DFT results

VRh [#65], (100)-plane biaxial strain: +4.5% by HISS -> average volume per atom 14 Å3/atom; vs lab value: unstrained VRh (P4/mmm): volume 13.58 Å³/atom (diffraction)
Ce₃GaN [#221] by r2SCAN meta-GGA (remark: doubtful) -> average volume per atom 23 Å3/atom
Rb2ZrClI3Br2 [Cm], +1% uniaxial strain along [001] by DFT (PBEsol) -> average volume per atom 37 Å3/atom
BrI [#63] by DFT-LDA -> average volume per atom 33 Å3/atom
Mo₃SnS₇Se [#156] by BEEF-vdW -> average volume per atom 21 Å3/atom
KNa₂AuS₂ [#58] by SevenNet-l3i5 (machine-learned potential) (remark: doubtful: it relaxed to a cell whose proportions differ from the given one's by over 8%) -> average volume per atom 28 Å3/atom
LaAuCu4 [F-43m] by r2SCAN meta-GGA -> average volume per atom 16 Å3/atom
ScInSnAl [#47] by HSE06 hybrid DFT -> average volume per atom 21 Å3/atom
Ta₂Nb₂CN₃ [#25] by r2SCAN meta-GGA -> average volume per atom 11 Å3/atom
Au₈Mn₃Cu [#12] by DFT (PBEsol) -> average volume per atom 16 Å3/atom
TiBC [#194] by DFT-LDA -> average volume per atom 8 Å3/atom
B20 NiSi by AM05 -> average volume per atom 11 Å3/atom; vs lab value: NiSi (Pnma): volume 12.10 Å³/atom (diffraction)